DFT results

DFT-PBE gives ordered Sn0.5Si0.5O2 (C2, no. 5) (ε_biax = -1.5% in the (100) plane) a volume of 18 A^3/atom.

MACE-MPA-0 (machine-learned potential) gives Al2In5Sb7 (R3m, no. 160) a K_0 of 42 GPa.

DFT-PBE gives Ge2O8TiZr (I-4m2, no. 119) (remark: doubtful) a conduction-band effective mass of 3.61 m_0.

DFT-PBEsol predicts that BP2Sb (P-4m2, no. 115) has a mean density of states in a window of roughly ±0.2 eV centred on E_F of 0.323 states/eV per atom and a mean Fermi speed of 7.835 10⁵ m/s.

hybrid DFT (HSE06) predicts that MoSe2Te2W (P3m1, no. 156) (ε_biax = -1% in the (0001) plane) has a calculated E_g^dir of 1.813 eV.

PET-OMat-S (machine-learned potential) gives AlMn3Zn2 (P4/mmm, no. 123) a volume of 13 A^3/atom.

DFT (LDA) predicts that InPS4 (I-4) has a volume of 22 A^3/atom. In experiments on it, the volume is 23.87 Å³/atom (diffraction).

MACE-MPA-0 (machine-learned potential) predicts that C4SiTa6Zr (P-6m2, no. 187) has a G_H of 75.30 GPa, a modulus of elasticity (Hill average) of 204.7 GPa, an elastic constant C11 of 386.0 GPa, an elastic constant C12 of 188.5 GPa, an elastic constant C13 of 171.8 GPa and an elastic constant C33 of 352.9 GPa.

hybrid DFT (HSE06) gives cubic double perovskite Ba2O6ScTa a calculated energy gap of 4.7 eV. Measurements on it find a band gap of 4.66 eV (powder, diffuse reflectance).

DFT-PBE predicts that Hg2Te3Zn (C2, no. 5) (remark: without LO-TO splitting) has a highest optical phonon frequency at Γ of 182 cm-1.

DFT-PBE predicts that τ-B6Ni21Zr2 has a net spin moment of 0.0 Bohr magnetons per atom.

PBE+U gives CrErO6Ta (C2, no. 5) a volume of 12 A^3/atom.

DFT-PBEsol gives Al3GaIn2N6 (Cm, no. 8) (ε_biax = -1.5% in the (001) plane) a calculated E_g^dir of 1.674 eV.

DFT-PBE predicts that NaLi3S2 (Fd-3m) (remark: doubtful: it includes the strain energy of another functional's geometry) has a ΔE_f of -1.2 eV per atom.

DFT-PBE predicts that Li6CTe (P-6m2) has a crystal density of 2.405 g/cc, an average distance from each atom to its closest neighbor of 2.253 angstrom, a lattice parameter a of 4.305 angstrom, a c lattice constant of 7.799 angstrom and a Li-site bond distance averaged over the first neighbor shell of 2.608 angstrom.

rev-vdW-DF2 predicts that hexagonal tungsten carbide (+1.2% shear, axes [1-100] and [11-20]) has a mean density of states in a window of roughly ±0.2 eV centred on E_F of 0.140 states/eV per atom, an E_strained − E_unstrained of 1.093 meV atom⁻¹ and a shearing stress (τ) of 2.863 GPa.